Formula; Symmetry; System; Method; Remark; Calculated E_g [eV]; experiment
La₂Cu₃Ge; Pmm2; in the La₂Zn₃Ge lattice; HSE06; -; 0.00; -
B₄P₃Sb; Amm2; [100] axis strained by +1.5%, remaining dimensions unchanged; PBE0; -; 1.94; -
ZrTaSn; P4/nmm; -; PBEsol; -; 0.00; -
Na₂ZnSnS₄; I4̄2m; -; HSE06; -; 2.57; Na2ZnSnS4 (tetragonal, I-4): band gap 3.1 eV
ZnNiP; F4̄3m; -; HSE06; -; 0.00; -
ZrMoNiSi3; Amm2; -; HSE06; -; 0.00; -
Al₇PAs₄Sb₂; R3m; -; r²SCAN0+SOC; -; 1.76; -
SrRhGa; P4/nmm; -; optB86b-vdW; -; 0.00; -
Hf₄ZnC₂P; P6̄m2; -; HSE06; -; 0.00; -
GeAs₂Te₄; R3̄m; -; HSE06; -; 0.47; -
La₂BiO₂; I4/mmm; -; WC; -; 0.00; -
Sr2Ca2Ru4SiGe3; I4mm; +2.4% biaxial strain in the (001) plane; HSE06; -; 0.00; -
Ta2Sn2S7Se; P3m1; +0.75% uniaxial strain along [11-20]; r²SCAN+D3(BJ); -; 0.00; -
NiAuIn; Imma; ε_[010] = +2%, uniaxial; BLYP; -; 0.00; -
RuNi; P3m1; -; HSE06; -; 0.00; -
PtAg₃; Pm3̄m; ε_[001] = -1%, uniaxial; HSE06; -; 0.00; -
Cu₂InGaTe₄; I4̄2m; -; r²SCANh; -; 0.85; Cu2InGaTe4 (alloy, I-42d): band gap 1.27 eV (film, optical absorption)
ScTi2Zn6; P6/mmm; -; HSE06; -; 0.00; -
Ga3Al2P5; Imm2; on the lattice of Ga3Al2As5; HSE06; -; 2.28; -
Hg₂Zn₂Se₃Te; Cm; under biaxial strain of +2.4% in the (001) plane; r2SCAN; doubtful: the gap is so narrow that the bands may be crossed or inverted; 0.13; -
Si₅C; P3m1; under biaxial strain of -0.8% in the (0001) plane; HSE06; -; 0.00; -
Ta₃Hg; Pm3̄n; -; r2SCAN; -; 0.00; -
CuIrSiS₄; Imma; -; optB88-vdW; -; 1.20; -
WPtCd; P4/nmm; -3% biaxial strain in the (001) plane; WC; -; 0.00; -